Computed values

We ran PBE+D4 on zinc-blende CdSe (F-43m) (+0.75% biaxial strain in the (111) plane) and found that its average volume per atom is 29.1 Å^3/atom. As measured, unstrained CdSe (P63mc) has a volume of 28.05 Å³/atom (diffraction).
When Al3V3N8 (R3) is calculated with DFT-PBEsol, the average volume per atom is 11.4 Å^3/atom.